Simulation summary

W3Al intermetallic (Immm) was studied in PET-MAD-S 1.6 (machine-learned potential), where its volume equals 15.6 Å³ per atom. BGaSiTi6 (P-6) was studied in DFT (PBEsol), where its volume equals 14.6 Å³ per atom. La2Sn (P63/mmc) was studied in DFT (r2SCAN), where its volume equals 32.2 Å³ per atom. Hg2Se2Te3Zn3 (Cm) was studied in DFT (PBE), where its volume equals 30.0 Å³ per atom. Within GFN1-xTB (tight binding), CSi3 (P2/m) is found to have a volume of 16.4 Å³ per atom. Na4SeS5 (Cm) was studied in DFT-LDA, where its volume equals 20.0 Å³ per atom. CdHgSSe (R3m) was studied in PBE+D3, where its volume equals 27.7 Å³ per atom. NbSSe7W3 (Pm) was studied in GFN1-xTB (tight binding) (remark: doubtful: it relaxed to a cell whose proportions differ from the given one's by over 8%), where its volume equals 18.1 Å³ per atom. PdZnAl4 (I422) was studied in PET-OMat-S (machine-learned potential), where its volume equals 16.3 Å³ per atom. the scandium titanium oxide Sc4Ti3O12 (R-3) was studied in DFT (PBE), where its volume equals 10.9 Å³ per atom. TiNb3Ru6Al2 (P-3m1) was studied in DFT (PBEsol), where its volume equals 14.5 Å³ per atom. Al6As5P (Pm) was studied in PET-OMat-S (machine-learned potential), where its volume equals 23.1 Å³ per atom. the niobium vanadium nitride Nb5VN3 (Cm) was studied in DFT (PBE), where its volume equals 13.1 Å³ per atom. tungsten(IV) sulfide (P63/mmc) was studied in MACE-MPA-0+D3(BJ) (machine-learned potential), where its volume equals 17.9 Å³ per atom. In the lab, it shows a volume of 17.68 Å³/atom (diffraction). Within DFT-LDA, ordered NiGe0.5Si0.5 (P21/m) is found to have a volume of 12.2 Å³ per atom. Co2RhAl3 (P-3m1) was studied in DFT (PBE), where its volume equals 12.3 Å³ per atom. Within PET-OMat-S (machine-learned potential), TaVO5 (P21/m) is found to have a volume of 13.3 Å³ per atom. As measured, TaVO5 (Pnma) has a volume of 16.19 Å³/atom (diffraction). Within MACE-MPA-0 (machine-learned potential), Zr2Nb3C2N3 (Cm) is found to have a volume of 11.7 Å³ per atom. rock-salt GaN (Fm-3m) was studied in DFT (PBEsol), where its volume equals 9.4 Å³ per atom. As measured, GaN (P63mc) has a volume of 11.52 Å³/atom (diffraction). Al6AsP2Sb3 (P31m) was studied in DFT (PBEsol), where its volume equals 25.0 Å³ per atom. Ga2In4S3Se3 (Cm) was studied in PBE+D3(BJ), where its volume equals 24.0 Å³ per atom. Au4P3Pb2Sb (Cm) was studied in DFT (PBE), where its volume equals 24.1 Å³ per atom. Within PET-OMat-S (machine-learned potential), the yttrium scandium aluminum nitride Y2Sc3Al3N8 (Pmm2) is found to have a volume of 11.3 Å³ per atom. gamma-GeN4Si2 was studied in PET-OMat-S+D3(BJ) (machine-learned potential), where its volume equals 8.8 Å³ per atom.